Relaxed structures from a DFT study of Br on N's site in BN (F-43m)

They can include metastable forms and reference structures, such as a clean host or a free molecule. Learned potentials proposed many of the starting structures, and made any amorphous part.

A periodic cell (B140BrN139), relaxed in r2SCAN with forces of up to 0.17 eV/Å left:
280
Lattice="0 -10.829 -7.2194 10.829 7.2194 0 7.2194 0 10.829" pbc="T T T"
Br 0.862 -9.967 -6.356
N 2.755 -8.076 -6.322
N 9.883 -4.553 -6.282
B 3.64 -9.02 -5.406
B 1.812 -7.189 -5.409
B 5.423 -7.215 -5.411
B 7.221 -5.423 -5.422
B 9.008 -3.619 -5.413
B 10.668 -1.62 -5.23
N 2.753 -9.932 -4.463
N 0.897 -8.074 -4.464
N 4.518 -8.12 -4.506
N 2.712 -6.311 -4.509
N 6.316 -6.317 -4.507
N 4.514 -4.509 -4.509
N 8.116 -4.51 -4.506
N 6.316 -2.705 -4.51
N 9.89 -2.68 -4.465
B 1.809 -9.017 -3.577
B 3.614 -7.216 -3.605
B 7.22 -7.219 -3.608
B 1.807 -5.405 -3.604
B 5.414 -5.415 -3.609
B 9.022 -5.413 -3.612
B 3.609 -3.609 -3.608
B 7.212 -3.61 -3.607
B 10.829 -3.605 -3.584
B 5.413 -1.804 -3.608
B 8.989 -1.79 -3.571
B 10.822 0.043 -3.567
N 2.709 -8.117 -2.7
N 6.32 -8.12 -2.704
N 4.513 -6.317 -2.705
N 8.122 -6.314 -2.705
N 2.711 -4.514 -2.705
N 6.314 -4.511 -2.705
N 9.925 -4.507 -2.704
N 4.513 -2.707 -2.704
N 8.106 -2.702 -2.691
N 11.731 -2.701 -2.699
N 6.313 -0.902 -2.701
N 9.918 -0.887 -2.688
N 8.115 0.903 -2.703
N 11.732 0.919 -2.688
B 3.614 -9.022 -1.794
B 5.415 -7.22 -1.803
B 3.61 -5.414 -1.803
B 7.218 -5.413 -1.806
B 10.828 -5.414 -1.802
B 1.796 -3.607 -1.813
B 5.413 -3.611 -1.802
B 9.02 -3.603 -1.8
B 12.637 -3.609 -1.796
B 3.607 -1.807 -1.803
B 7.21 -1.802 -1.793
B 10.824 -1.794 -1.792
B 5.416 -0.001 -1.803
B 9.016 0.01 -1.79
B 12.634 0.008 -1.793
B 7.214 1.804 -1.801
B 10.825 1.817 -1.794
N 4.513 -8.118 -0.902
N 8.124 -8.121 -0.902
N 2.709 -6.315 -0.898
N 6.319 -6.316 -0.904
N 9.926 -6.313 -0.906
N 4.514 -4.515 -0.899
N 8.122 -4.506 -0.905
N 11.728 -4.509 -0.906
N 2.713 -2.713 -0.899
N 6.313 -2.707 -0.895
N 9.925 -2.701 -0.9
N 13.531 -2.704 -0.907
N 0.941 -0.944 -0.941
N 4.513 -0.904 -0.896
N 8.116 -0.899 -0.894
N 11.729 -0.896 -0.898
N 6.312 0.899 -0.899
N 9.922 0.907 -0.895
N 8.107 2.695 -0.901
N 11.734 2.706 -0.897
N 9.907 4.44 -0.915
B 9.046 5.438 -0.077
B 5.405 -9.034 0.004
B 3.611 -7.219 0.003
B 7.219 -7.218 -0.005
B 5.417 -5.417 0.001
B 9.027 -5.404 -0.008
B 12.634 -5.412 -0.006
B 3.611 -3.617 0.001
B 7.221 -3.608 0.002
B 10.83 -3.603 0
B 14.437 -3.607 -0.003
B 1.806 -1.821 -0.008
B 5.418 -1.809 0.007
B 9.022 -1.8 0.005
B 12.634 -1.8 0.001
B 3.635 0 0.006
B 7.217 0.002 0.008
B 10.825 0.006 0.005
B 5.422 1.808 0.001
B 9.018 1.807 0.005
B 12.633 1.806 0.002
B 7.215 3.607 0.004
B 10.814 3.593 -0.009
N 6.319 -8.117 0.898
N 4.515 -6.316 0.904
N 8.128 -6.303 0.889
N 11.732 -6.313 0.896
N 2.708 -4.513 0.905
N 6.323 -4.515 0.904
N 9.929 -4.505 0.898
N 13.524 -4.512 0.89
N 4.527 -2.723 0.909
N 8.122 -2.706 0.905
N 11.73 -2.701 0.9
N 15.321 -2.708 0.881
N 2.754 -0.938 0.93
N 6.318 -0.904 0.909
N 9.925 -0.9 0.905
N 13.533 -0.897 0.902
N 4.519 0.902 0.91
N 8.118 0.901 0.909
N 11.729 0.905 0.905
N 6.311 2.702 0.907
N 9.921 2.702 0.91
N 8.099 4.493 0.904
N 11.727 4.512 0.903
B 7.211 -9.024 1.79
B 5.416 -7.223 1.804
B 9.04 -7.181 1.771
B 7.225 -5.411 1.802
B 10.84 -5.401 1.797
B 16.272 -3.691 1.832
B 5.425 -3.619 1.809
B 9.029 -3.605 1.804
B 12.636 -3.605 1.799
B 3.648 -1.84 1.821
B 7.223 -1.806 1.811
B 10.829 -1.801 1.805
B 14.441 -1.812 1.792
B 5.426 -0.005 1.817
B 9.023 0.001 1.809
B 12.632 0.001 1.804
B 7.219 1.804 1.81
B 10.823 1.805 1.807
B 14.439 1.803 1.806
B 9.011 3.611 1.799
B 12.632 3.606 1.806
B 10.817 5.4 1.807
B 1.987 -0.161 1.99
N 6.277 -9.89 2.666
N 8.149 -8.075 2.673
N 6.322 -6.316 2.708
N 9.942 -6.3 2.7
N 4.517 -4.517 2.709
N 8.128 -4.511 2.706
N 11.736 -4.505 2.704
N 15.269 -4.527 2.69
N 6.325 -2.713 2.711
N 9.929 -2.705 2.707
N 13.531 -2.701 2.703
N 4.53 -0.912 2.724
N 8.123 -0.904 2.711
N 11.73 -0.9 2.707
N 15.337 -0.896 2.706
N 6.319 0.901 2.715
N 9.925 0.902 2.711
N 13.534 0.904 2.707
N 8.119 2.704 2.713
N 11.729 2.707 2.709
N 9.924 4.508 2.714
N 13.544 4.499 2.717
N 11.753 6.284 2.755
B 9.208 -8.843 3.45
B 7.225 -7.195 3.611
B 10.872 -7.178 3.604
B 5.415 -5.413 3.61
B 9.035 -5.404 3.606
B 12.646 -5.405 3.606
B 7.226 -3.612 3.612
B 10.835 -3.605 3.607
B 14.422 -3.619 3.595
B 5.428 -1.814 3.621
B 9.027 -1.805 3.612
B 12.634 -1.803 3.605
B 16.229 -1.803 3.598
B 7.223 -0.004 3.617
B 10.828 -0.001 3.61
B 14.433 0.002 3.606
B 5.424 1.805 3.62
B 9.022 1.803 3.612
B 12.632 1.804 3.61
B 10.824 3.604 3.612
B 14.444 3.6 3.616
B 12.644 5.381 3.647
B 3.651 -0.008 3.654
N 8.128 -6.311 4.513
N 11.748 -6.3 4.513
N 6.32 -4.517 4.51
N 9.933 -4.51 4.511
N 13.535 -4.508 4.516
N 4.515 -2.714 4.514
N 8.127 -2.711 4.512
N 11.734 -2.706 4.511
N 15.341 -2.708 4.509
N 6.323 -0.908 4.518
N 9.929 -0.903 4.512
N 13.536 -0.901 4.511
N 17.113 -0.856 4.535
N 4.529 0.903 4.53
N 8.123 0.9 4.515
N 11.731 0.902 4.513
N 15.329 0.915 4.513
N 9.925 2.705 4.515
N 13.534 2.706 4.514
N 11.73 4.5 4.525
N 13.544 6.31 4.526
B 7.22 -5.407 5.419
B 10.837 -5.405 5.416
B 5.417 -3.616 5.415
B 9.029 -3.61 5.415
B 12.635 -3.609 5.414
B 7.223 -1.812 5.418
B 10.83 -1.807 5.414
B 14.434 -1.805 5.413
B 5.424 -0.005 5.428
B 9.026 -0.005 5.416
B 12.633 -0.001 5.413
B 16.21 0.037 5.427
B 7.22 1.804 5.418
B 10.828 1.803 5.415
B 14.432 1.811 5.416
B 9.024 3.61 5.413
B 12.634 3.603 5.421
B 14.442 5.408 5.423
N 8.126 -4.519 6.312
N 6.317 -2.722 6.305
N 9.931 -2.71 6.315
N 8.129 -0.909 6.313
N 11.733 -0.904 6.316
N 15.328 -0.894 6.326
N 6.321 0.905 6.317
N 9.928 0.901 6.318
N 13.535 0.903 6.315
N 17.139 0.916 6.327
N 11.732 2.705 6.317
N 15.337 2.707 6.316
N 13.535 4.508 6.317
N 15.335 6.312 6.309
B 7.223 -3.614 7.218
B 9.017 -1.819 7.223
B 7.21 -0.016 7.203
B 10.831 -0.005 7.215
B 14.429 0.005 7.226
B 9.025 1.802 7.217
B 12.64 1.805 7.214
B 16.237 1.813 7.224
B 10.834 3.615 7.211
B 14.439 3.61 7.221
B 16.241 5.406 7.195
N 6.302 -0.921 8.049
N 8.122 -2.73 8.103
N 9.933 -0.905 8.119
N 8.121 0.897 8.123
N 11.744 0.903 8.112
N 9.936 2.715 8.11
N 13.536 2.705 8.119
N 17.141 2.698 8.117
N 15.335 4.505 8.116
B 9.027 -0.012 9.011
B 10.866 1.815 8.992
B 12.642 3.614 9.019
B 16.235 3.585 9.022
B 14.415 5.411 9.016
B 7.136 -1.776 9.057
N 9.974 0.924 9.895
N 11.744 2.716 9.921
N 13.528 4.506 9.923
B 17.615 6.785 10.394

A periodic cell (B140BrN139, charge -1, atomic moments summing to 0.5 μB), relaxed in r2SCAN with forces of up to 0.23 eV/Å left:
280
Lattice="0 -10.829 -7.2194 10.829 7.2194 0 7.2194 0 10.829" pbc="T T T"
Br 0.918 -9.928 -6.355
N 2.766 -8.07 -6.289
N 9.87 -4.568 -6.298
B 3.624 -9.018 -5.407
B 1.814 -7.203 -5.418
B 5.425 -7.214 -5.405
B 7.213 -5.419 -5.409
B 9.004 -3.618 -5.404
B 10.67 -1.65 -5.242
N 2.747 -9.945 -4.45
N 0.887 -8.081 -4.458
N 4.518 -8.121 -4.499
N 2.71 -6.311 -4.506
N 6.319 -6.317 -4.498
N 4.513 -4.507 -4.508
N 8.114 -4.515 -4.501
N 6.315 -2.706 -4.51
N 9.882 -2.694 -4.457
B 1.803 -9.023 -3.578
B 3.61 -7.215 -3.606
B 7.22 -7.219 -3.598
B 1.806 -5.41 -3.609
B 5.412 -5.411 -3.605
B 9.017 -5.418 -3.598
B 3.61 -3.607 -3.609
B 7.209 -3.609 -3.603
B 10.82 -3.615 -3.577
B 5.413 -1.805 -3.608
B 8.985 -1.796 -3.571
B 10.82 0.034 -3.571
N 2.704 -8.118 -2.698
N 6.317 -8.12 -2.699
N 4.505 -6.313 -2.708
N 8.118 -6.316 -2.699
N 2.706 -4.511 -2.707
N 6.308 -4.507 -2.705
N 9.918 -4.512 -2.696
N 4.51 -2.706 -2.706
N 8.103 -2.701 -2.693
N 11.725 -2.708 -2.694
N 6.316 -0.907 -2.703
N 9.914 -0.892 -2.687
N 8.118 0.901 -2.704
N 11.729 0.918 -2.689
B 3.611 -9.022 -1.795
B 5.41 -7.211 -1.803
B 9.022 -7.22 -1.793
B 3.606 -5.411 -1.804
B 7.211 -5.408 -1.8
B 10.819 -5.42 -1.791
B 1.8 -3.613 -1.808
B 5.409 -3.606 -1.802
B 9.009 -3.606 -1.796
B 12.631 -3.616 -1.793
B 3.608 -1.804 -1.803
B 7.208 -1.804 -1.795
B 10.819 -1.801 -1.79
B 5.42 -0.005 -1.807
B 9.014 0.004 -1.792
B 12.631 0.006 -1.794
B 7.216 1.8 -1.803
B 10.823 1.812 -1.794
N 4.505 -8.117 -0.903
N 8.122 -8.119 -0.901
N 2.702 -6.312 -0.898
N 6.296 -6.309 -0.918
N 9.924 -6.314 -0.906
N 4.503 -4.508 -0.904
N 8.114 -4.491 -0.915
N 11.727 -4.514 -0.901
N 2.704 -2.712 -0.901
N 6.308 -2.702 -0.898
N 9.92 -2.703 -0.899
N 13.529 -2.708 -0.905
N 0.907 -0.961 -0.948
N 4.514 -0.908 -0.897
N 8.115 -0.902 -0.893
N 11.726 -0.899 -0.897
N 6.321 0.894 -0.898
N 9.92 0.905 -0.894
N 8.113 2.698 -0.899
N 11.728 2.708 -0.897
N 9.913 4.475 -0.908
B 5.412 -9.018 -0.002
B 3.608 -7.215 0.001
B 7.232 -7.184 0.013
B 5.412 -5.409 -0.003
B 8.992 -5.425 0.012
B 12.63 -5.419 0.001
B 3.607 -3.612 0.001
B 7.211 -3.609 -0.001
B 10.821 -3.612 0.002
B 14.429 -3.612 -0.007
B 1.801 -1.824 0.002
B 5.412 -1.808 0.004
B 9.018 -1.805 0.006
B 12.63 -1.805 0.001
B 3.621 0 0.001
B 7.216 -0.003 0.007
B 10.823 0.002 0.006
B 5.428 1.807 -0.001
B 9.016 1.803 0.007
B 12.63 1.807 0.005
B 7.209 3.6 0.005
B 10.817 3.598 0.001
B 8.997 5.39 -0.017
N 8.061 -6.246 0.83
N 6.301 -8.114 0.892
N 4.505 -6.312 0.901
N 11.736 -6.316 0.898
N 2.703 -4.512 0.906
N 6.3 -4.497 0.9
N 9.925 -4.503 0.898
N 13.53 -4.514 0.896
N 4.516 -2.716 0.909
N 8.118 -2.706 0.904
N 11.73 -2.704 0.902
N 15.317 -2.708 0.88
N 2.74 -0.945 0.933
N 6.314 -0.905 0.909
N 9.923 -0.902 0.907
N 13.53 -0.899 0.901
N 4.514 0.9 0.91
N 8.118 0.899 0.911
N 11.727 0.903 0.906
N 6.319 2.699 0.914
N 9.919 2.702 0.91
N 8.1 4.49 0.909
N 11.723 4.506 0.91
B 7.201 -9.009 1.795
B 5.416 -7.215 1.8
B 3.609 -5.415 1.805
B 7.236 -5.429 1.768
B 10.83 -5.398 1.799
B 5.418 -3.615 1.802
B 9.024 -3.616 1.803
B 12.635 -3.608 1.803
B 16.212 -3.629 1.782
B 3.636 -1.837 1.82
B 7.219 -1.809 1.809
B 10.828 -1.806 1.806
B 14.433 -1.805 1.799
B 5.418 -0.003 1.814
B 9.021 -0.003 1.811
B 12.632 0 1.805
B 7.217 1.801 1.815
B 10.824 1.803 1.81
B 9.013 3.601 1.812
B 12.631 3.603 1.813
B 10.816 5.394 1.82
B 1.954 -0.164 1.992
B 9.322 -7.473 2.061
N 6.248 -9.93 2.659
N 8.034 -8.104 2.691
N 6.305 -6.309 2.702
N 9.983 -6.256 2.73
N 4.511 -4.513 2.707
N 8.124 -4.511 2.703
N 11.743 -4.501 2.705
N 15.305 -4.524 2.698
N 6.319 -2.711 2.711
N 9.929 -2.707 2.707
N 13.535 -2.704 2.705
N 4.524 -0.912 2.724
N 8.122 -0.907 2.712
N 11.731 -0.902 2.707
N 15.332 -0.9 2.705
N 6.316 0.899 2.718
N 9.925 0.899 2.711
N 13.533 0.902 2.707
N 8.119 2.701 2.719
N 11.728 2.703 2.712
N 9.918 4.503 2.719
N 13.539 4.496 2.723
N 11.741 6.267 2.771
B 9.416 -8.614 3.205
B 7.208 -7.207 3.593
B 10.87 -7.19 3.603
B 5.416 -5.415 3.6
B 9.037 -5.407 3.593
B 12.646 -5.406 3.612
B 7.225 -3.619 3.604
B 10.835 -3.609 3.608
B 14.43 -3.614 3.605
B 5.424 -1.814 3.619
B 9.028 -1.81 3.611
B 12.635 -1.805 3.608
B 16.221 -1.806 3.607
B 7.223 -0.003 3.617
B 10.829 -0.003 3.611
B 14.434 0 3.606
B 5.421 1.807 3.622
B 9.023 1.801 3.618
B 12.633 1.801 3.612
B 10.823 3.6 3.62
B 14.442 3.597 3.615
B 3.643 -0.01 3.656
B 12.636 5.372 3.657
N 8.124 -6.319 4.506
N 11.772 -6.296 4.53
N 6.318 -4.518 4.508
N 9.933 -4.507 4.515
N 13.541 -4.506 4.517
N 4.515 -2.716 4.515
N 8.125 -2.711 4.511
N 11.735 -2.706 4.512
N 15.336 -2.71 4.516
N 6.323 -0.908 4.518
N 9.929 -0.906 4.512
N 13.536 -0.903 4.511
N 17.097 -0.867 4.54
N 4.527 0.901 4.535
N 8.123 0.899 4.518
N 11.733 0.897 4.511
N 15.329 0.912 4.51
N 9.926 2.701 4.517
N 13.537 2.702 4.514
N 11.728 4.491 4.534
N 13.542 6.304 4.533
B 7.221 -5.417 5.408
B 10.84 -5.409 5.414
B 5.418 -3.618 5.412
B 9.03 -3.613 5.411
B 12.635 -3.609 5.417
B 7.223 -1.812 5.416
B 10.832 -1.808 5.413
B 14.432 -1.804 5.418
B 5.425 -0.004 5.428
B 9.028 -0.004 5.418
B 12.636 -0.002 5.414
B 16.21 0.027 5.422
B 7.222 1.81 5.426
B 10.832 1.8 5.418
B 14.437 1.805 5.412
B 12.636 3.596 5.424
B 14.442 5.403 5.425
N 8.123 -4.52 6.311
N 6.317 -2.719 6.311
N 9.929 -2.71 6.315
N 8.124 -0.908 6.316
N 11.735 -0.907 6.313
N 15.326 -0.896 6.328
N 6.319 0.902 6.321
N 9.931 0.894 6.313
N 13.542 0.901 6.312
N 17.138 0.911 6.325
N 11.742 2.701 6.312
N 15.341 2.704 6.315
N 13.538 4.505 6.32
N 15.339 6.31 6.315
B 7.219 -3.622 7.209
B 9.025 -1.812 7.215
B 7.218 -0.003 7.218
B 10.838 -0.003 7.217
B 14.43 0.001 7.224
B 9.033 1.815 7.216
B 12.644 1.798 7.212
B 16.239 1.808 7.222
B 10.827 3.611 7.207
B 14.44 3.605 7.219
B 16.241 5.406 7.208
N 8.119 -2.731 8.102
N 6.305 -0.917 8.092
N 9.93 -0.91 8.116
N 8.122 0.904 8.125
N 11.769 0.885 8.102
N 9.979 2.682 8.064
N 13.546 2.703 8.116
N 17.142 2.701 8.121
N 15.339 4.505 8.12
B 7.197 -1.831 9.005
B 9.032 -0.001 9.014
B 10.866 1.811 8.998
B 12.65 3.609 9.021
B 16.236 3.593 9.024
B 14.425 5.41 9.021
N 9.985 0.879 9.88
N 11.791 2.711 9.921
N 13.54 4.511 9.926
B 17.722 6.895 10.516

A periodic cell (B140BrN139, charge +1, atomic moments summing to 0.5 μB), relaxed in r2SCAN:
280
Lattice="0 -10.829 -7.2194 10.829 7.2194 0 7.2194 0 10.829" pbc="T T T"
Br 0.873 -9.956 -6.344
N 2.753 -8.077 -6.327
N 9.873 -4.564 -6.31
B 3.641 -9.021 -5.41
B 1.809 -7.188 -5.411
B 5.421 -7.215 -5.414
B 7.213 -5.419 -5.417
B 9 -3.616 -5.414
B 10.657 -1.616 -5.226
N 2.752 -9.936 -4.466
N 0.893 -8.076 -4.467
N 4.516 -8.121 -4.509
N 2.71 -6.313 -4.511
N 6.316 -6.317 -4.51
N 4.513 -4.509 -4.511
N 8.116 -4.511 -4.51
N 6.314 -2.705 -4.51
N 9.888 -2.687 -4.47
B 1.808 -9.019 -3.578
B 3.613 -7.216 -3.607
B 7.221 -7.22 -3.609
B 1.805 -5.408 -3.606
B 5.413 -5.414 -3.61
B 9.022 -5.415 -3.61
B 3.609 -3.609 -3.61
B 7.21 -3.609 -3.607
B 10.828 -3.607 -3.583
B 8.985 -1.791 -3.57
B 10.819 0.043 -3.567
N 2.708 -8.119 -2.703
N 6.32 -8.121 -2.707
N 4.512 -6.317 -2.707
N 8.122 -6.315 -2.708
N 2.708 -4.513 -2.707
N 6.313 -4.512 -2.707
N 9.926 -4.509 -2.707
N 4.511 -2.707 -2.705
N 8.106 -2.703 -2.694
N 11.73 -2.704 -2.702
N 6.312 -0.902 -2.703
N 9.917 -0.89 -2.691
N 8.114 0.904 -2.703
N 11.73 0.918 -2.69
B 3.614 -9.024 -1.798
B 5.415 -7.22 -1.806
B 3.609 -5.416 -1.804
B 7.218 -5.413 -1.807
B 10.829 -5.415 -1.803
B 1.802 -3.615 -1.809
B 5.412 -3.611 -1.803
B 9.02 -3.604 -1.801
B 12.636 -3.612 -1.797
B 3.609 -1.807 -1.806
B 7.209 -1.802 -1.794
B 10.823 -1.796 -1.793
B 5.416 0 -1.806
B 9.014 0.009 -1.792
B 12.633 0.006 -1.795
B 7.214 1.805 -1.804
B 10.823 1.814 -1.794
N 0.91 -0.956 -0.954
N 4.512 -8.12 -0.903
N 8.124 -8.12 -0.904
N 2.708 -6.316 -0.899
N 6.317 -6.317 -0.906
N 9.927 -6.313 -0.908
N 4.512 -4.516 -0.902
N 8.121 -4.507 -0.907
N 11.729 -4.51 -0.906
N 2.71 -2.713 -0.902
N 6.313 -2.708 -0.898
N 9.924 -2.703 -0.902
N 13.532 -2.706 -0.908
N 4.512 -0.904 -0.899
N 8.116 -0.9 -0.895
N 11.729 -0.898 -0.9
N 6.313 0.9 -0.901
N 9.922 0.906 -0.896
N 8.112 2.7 -0.903
N 11.731 2.708 -0.899
N 9.913 4.477 -0.913
B 5.41 -9.027 -0.006
B 3.609 -7.219 0.001
B 7.22 -7.216 -0.009
B 5.417 -5.417 -0.001
B 9.027 -5.404 -0.01
B 12.633 -5.413 -0.005
B 3.613 -3.619 0.001
B 7.22 -3.609 0.001
B 10.829 -3.605 -0.002
B 14.429 -3.613 -0.011
B 1.805 -1.83 -0.006
B 5.419 -1.81 0.005
B 9.022 -1.801 0.004
B 12.631 -1.802 -0.001
B 3.637 -0.001 0.003
B 7.217 0.001 0.005
B 10.825 0.004 0.005
B 5.422 1.807 -0.003
B 9.018 1.805 0.003
B 12.633 1.804 0.003
B 7.209 3.6 -0.002
B 10.819 3.597 -0.005
B 8.991 5.383 -0.022
N 6.318 -8.119 0.897
N 4.514 -6.318 0.902
N 8.126 -6.304 0.887
N 11.733 -6.313 0.895
N 2.709 -4.514 0.904
N 6.322 -4.516 0.902
N 9.929 -4.505 0.897
N 13.529 -4.513 0.893
N 4.525 -2.723 0.907
N 8.122 -2.707 0.903
N 11.73 -2.703 0.899
N 15.32 -2.709 0.88
N 2.749 -0.94 0.922
N 6.317 -0.905 0.907
N 9.925 -0.901 0.903
N 13.533 -0.901 0.9
N 4.517 0.902 0.906
N 8.119 0.901 0.906
N 11.73 0.903 0.904
N 6.311 2.703 0.904
N 9.922 2.704 0.906
N 8.099 4.492 0.9
N 11.729 4.509 0.902
B 7.213 -9.025 1.78
B 5.414 -7.22 1.802
B 9.038 -7.18 1.766
B 3.611 -5.418 1.806
B 7.224 -5.41 1.8
B 10.838 -5.402 1.795
B 5.426 -3.62 1.808
B 9.027 -3.606 1.803
B 12.633 -3.606 1.799
B 16.212 -3.631 1.771
B 3.649 -1.843 1.818
B 7.223 -1.807 1.808
B 10.828 -1.803 1.805
B 14.432 -1.806 1.797
B 5.426 -0.006 1.813
B 9.024 -0.001 1.807
B 12.631 0 1.804
B 7.219 1.802 1.807
B 10.826 1.803 1.806
B 9.016 3.603 1.804
B 12.635 3.601 1.808
B 10.82 5.391 1.805
B 1.992 -0.172 1.993
N 6.265 -9.919 2.654
N 8.142 -8.08 2.669
N 6.32 -6.317 2.706
N 9.939 -6.301 2.698
N 4.516 -4.517 2.708
N 8.126 -4.512 2.705
N 11.735 -4.506 2.703
N 15.306 -4.522 2.694
N 6.324 -2.713 2.71
N 9.928 -2.706 2.706
N 13.533 -2.704 2.702
N 4.528 -0.912 2.72
N 8.123 -0.904 2.709
N 11.731 -0.902 2.706
N 15.337 -0.9 2.705
N 6.319 0.9 2.712
N 9.925 0.902 2.708
N 13.534 0.902 2.706
N 8.119 2.704 2.709
N 11.73 2.706 2.708
N 9.925 4.508 2.71
N 13.544 4.498 2.715
N 11.748 6.281 2.75
B 9.211 -8.838 3.439
B 7.221 -7.192 3.609
B 10.871 -7.177 3.6
B 5.413 -5.412 3.61
B 9.033 -5.403 3.604
B 12.643 -5.405 3.604
B 7.225 -3.611 3.61
B 10.833 -3.605 3.606
B 14.426 -3.614 3.599
B 5.428 -1.815 3.618
B 9.026 -1.805 3.609
B 12.632 -1.804 3.607
B 16.22 -1.804 3.601
B 7.224 -0.004 3.613
B 10.828 -0.001 3.609
B 14.431 0.003 3.608
B 5.424 1.804 3.616
B 9.023 1.802 3.61
B 12.632 1.803 3.61
B 10.827 3.602 3.613
B 14.445 3.599 3.616
B 12.646 5.377 3.648
B 3.652 -0.01 3.652
N 8.125 -6.312 4.511
N 11.747 -6.3 4.511
N 6.319 -4.516 4.51
N 9.931 -4.51 4.51
N 13.537 -4.508 4.512
N 4.516 -2.714 4.514
N 8.126 -2.71 4.511
N 11.732 -2.706 4.511
N 15.338 -2.707 4.51
N 6.323 -0.907 4.516
N 9.927 -0.904 4.511
N 13.535 -0.901 4.511
N 17.11 -0.86 4.529
N 4.529 0.901 4.528
N 8.123 0.901 4.513
N 11.73 0.901 4.511
N 15.329 0.914 4.513
N 9.926 2.705 4.512
N 13.534 2.706 4.513
N 11.732 4.5 4.523
N 13.545 6.309 4.524
B 7.217 -5.407 5.417
B 10.835 -5.405 5.414
B 5.416 -3.615 5.414
B 9.027 -3.61 5.412
B 12.633 -3.607 5.414
B 7.223 -1.811 5.414
B 10.829 -1.806 5.412
B 14.429 -1.802 5.416
B 5.425 -0.006 5.423
B 9.025 -0.003 5.412
B 12.632 0 5.413
B 16.206 0.038 5.426
B 7.222 1.804 5.414
B 10.829 1.803 5.412
B 14.431 1.811 5.415
B 9.025 3.611 5.411
B 12.634 3.602 5.42
B 14.444 5.405 5.421
N 8.123 -4.518 6.313
N 6.316 -2.717 6.309
N 9.928 -2.71 6.314
N 8.125 -0.907 6.314
N 11.731 -0.903 6.315
N 15.327 -0.894 6.325
N 6.321 0.902 6.317
N 9.928 0.901 6.316
N 13.535 0.903 6.315
N 17.138 0.915 6.326
N 11.732 2.705 6.316
N 15.337 2.708 6.317
N 13.536 4.509 6.317
N 15.339 6.312 6.312
B 7.216 -3.621 7.209
B 9.023 -1.814 7.213
B 12.63 -1.804 7.22
B 7.215 -0.011 7.207
B 10.832 -0.002 7.212
B 14.428 0.006 7.225
B 9.027 1.806 7.21
B 12.64 1.806 7.212
B 16.235 1.812 7.225
B 10.835 3.616 7.208
B 14.437 3.609 7.218
B 16.239 5.405 7.204
N 8.119 -2.73 8.101
N 6.306 -0.916 8.086
N 9.929 -0.905 8.117
N 8.121 0.9 8.119
N 11.742 0.903 8.11
N 9.935 2.715 8.108
N 13.536 2.707 8.118
N 17.141 2.703 8.12
N 15.336 4.507 8.117
B 7.198 -1.838 8.993
B 9.025 -0.009 9
B 10.867 1.816 8.987
B 12.641 3.615 9.015
B 16.234 3.595 9.02
B 14.424 5.41 9.015
N 9.968 0.919 9.891
N 11.743 2.716 9.919
N 13.532 4.51 9.921
B 17.694 6.864 10.473

A periodic cell (B64BrN63, charge +2), relaxed in HSE06 with forces of up to 0.16 eV/Å left:
128
Lattice="-7.2194 0 7.2194 0 7.2194 7.2194 -7.2194 7.2194 0" pbc="T T T"
B -1.837 3.642 1.817
B -3.574 5.38 1.816
B -0.196 2 1.998
B -5.218 7.021 1.998
N -2.714 2.711 2.711
N -4.507 4.505 2.71
N -6.302 6.278 2.742
N -8.157 8.134 2.743
B -1.836 1.814 3.643
B -3.609 3.61 3.611
B -0.008 3.639 3.641
B -5.404 5.38 3.644
B -1.806 5.412 3.612
B -7.219 7.217 3.641
B -3.577 7.21 3.643
B -5.412 9.024 3.642
N -4.505 2.71 4.504
N -6.319 4.51 4.512
N -2.708 4.51 4.511
N -8.122 6.315 4.513
N -4.506 6.311 4.517
N -9.925 8.119 4.511
N -6.316 8.12 4.514
N -8.125 9.931 4.518
B -3.576 1.812 5.383
B -5.403 3.641 5.382
B -1.806 3.61 5.413
B -7.217 5.419 5.42
B -3.607 5.412 5.414
B -0.009 5.381 5.383
B -9.019 7.219 5.421
B -5.411 7.216 5.423
B -1.837 7.208 5.382
B -7.22 9.025 5.423
B -3.613 9.021 5.42
B -5.415 10.823 5.42
N -6.305 2.743 6.279
N -8.121 4.512 6.315
N -4.506 4.517 6.311
N -9.925 6.314 6.315
N -6.314 6.317 6.316
N -2.714 6.311 6.312
N -11.695 8.132 6.28
N -8.119 8.122 6.317
N -4.513 8.119 6.317
N -9.919 9.931 6.311
N -6.318 9.925 6.316
N -8.124 11.722 6.311
B -5.222 1.996 7.024
B -0.191 7.026 7.026
B -7.219 3.641 7.221
B -3.578 3.639 7.213
B -9.018 5.418 7.221
B -5.41 5.423 7.217
B -1.835 5.38 7.21
B -10.796 7.218 7.219
B -7.217 7.219 7.221
B -3.618 7.216 7.217
B -9.016 9.025 7.217
B -5.416 9.021 7.221
B -1.835 9.021 7.22
B -7.22 10.819 7.219
B -3.613 10.822 7.22
B -5.414 12.602 7.219
N -8.158 2.743 8.131
N -9.925 4.51 8.117
N -6.314 4.517 8.12
N -11.694 6.278 8.132
N -8.119 6.316 8.122
N -4.512 6.317 8.12
Br -13.533 8.122 8.125
N -9.921 8.12 8.122
N -6.317 8.12 8.119
N -2.712 8.12 8.121
N -8.121 9.923 8.119
N -4.512 9.924 8.121
N -11.698 9.96 8.107
N -9.926 11.73 8.12
N -6.314 11.725 8.122
N -8.157 13.498 8.106
B -5.414 3.64 9.026
B -7.221 5.421 9.027
B -3.612 5.417 9.022
B -9.014 7.214 9.027
B -5.416 7.221 9.021
B -1.833 7.219 9.024
B -10.797 9.023 9.024
B -7.217 9.021 9.022
B -3.618 9.026 9.027
B -9.019 10.824 9.022
B -5.411 10.817 9.028
B -7.219 12.602 9.024
N -8.126 4.518 9.931
N -9.919 6.311 9.932
N -6.316 6.316 9.923
N -8.12 8.119 9.924
N -4.512 8.121 9.924
N -9.923 9.925 9.925
N -6.315 9.923 9.925
N -11.731 11.734 9.925
N -8.121 11.728 9.925
N -9.928 13.537 9.924
N -11.696 8.107 9.959
N -13.548 9.958 9.959
B -5.417 5.417 10.826
B -7.221 7.214 10.82
B -3.613 7.22 10.825
B -9.018 9.021 10.825
B -5.41 9.026 10.821
B -10.828 10.829 10.828
B -7.217 10.823 10.825
B -9.025 12.632 10.829
N -8.126 6.311 11.723
N -9.925 8.122 11.73
N -6.316 8.12 11.723
N -11.729 9.926 11.733
N -8.12 9.924 11.729
N -13.535 11.729 11.731
N -9.926 11.73 11.728
N -11.731 13.535 11.727
B -5.414 7.218 12.603
B -7.218 9.022 12.604
B -9.025 10.829 12.633
B -10.828 12.631 12.632
N -8.157 8.108 13.498
N -9.927 9.924 13.535
N -11.73 11.729 13.536
N -13.548 13.5 13.499
